VCrLiO₄ in Imma, orthorhombic was studied in DFT-HSE06, where its ΔE_f equals -2.47 eV atom⁻¹. Within DFT-r2SCAN, Ni₃Nb₂Ge in P6₃/mmc, hexagonal is found to have a ΔE_f of -0.38 eV atom⁻¹. Within r2SCAN+rVV10, Al₂SiTe in P4̄m2, tetragonal is found to have a ΔE_f of -0.17 eV atom⁻¹. MgEu₂H₆ in P3̄m1, trigonal was studied in DFT-HSE06, where its ΔE_f equals -0.50 eV atom⁻¹. TiPrN₂ in R3̄m, rhombohedral was studied in DFT-r2SCAN, where its ΔE_f equals -1.51 eV atom⁻¹. Within r2SCAN+rVV10, SrBeF4 in P21/c is found to have a ΔE_f of -3.96 eV atom⁻¹. Within r2SCAN+U+rVV10, iron monoxide in C2/c, monoclinic is found to have a ΔE_f of -1.45 eV atom⁻¹. Experiment gives FeO (Fm-3m) a formation enthalpy of -63.2 kcal/mol (298 K, nominal composition, nonstoichiometric oxide). CaTcO3 in Pnma was studied in DFT-r2SCAN, where its ΔE_f equals -2.43 eV atom⁻¹. Within r2SCAN+rVV10, CuY₂Se in Cmcm, orthorhombic is found to have a ΔE_f of -1.15 eV atom⁻¹. Within DFT-r2SCAN, In₇Ni₃ in Im3̄m, cubic is found to have a ΔE_f of -0.18 eV atom⁻¹. Measurements on it find a formation enthalpy of -176.9 kJ/mol (298.15 K, experimental value quoted from Schmid). Within r2SCAN+rVV10, chalcopyrite ZnGeP2 in I-42d is found to have a ΔE_f of -0.28 eV atom⁻¹. Experimentally, it has a formation enthalpy of -96.7 kJ/mol. Zn₂CaO₃ in Imm2, orthorhombic was studied in r2SCAN+rVV10, where its ΔE_f equals -2.10 eV atom⁻¹. Ti₄C₃Bi in R3̄m, rhombohedral was studied in DFT-r2SCAN, where its ΔE_f equals -0.78 eV atom⁻¹. Within DFT-r2SCAN, Ta₃Ti₂B₆ in Cmmm, orthorhombic is found to have a ΔE_f of -0.94 eV atom⁻¹. Within DFT-r2SCAN, MnGaGe in P4/nmm is found to have a ΔE_f of -0.12 eV atom⁻¹. Within DFT-r2SCAN, CrCu₆O₈ in P1̄, triclinic is found to have a ΔE_f of -0.97 eV atom⁻¹.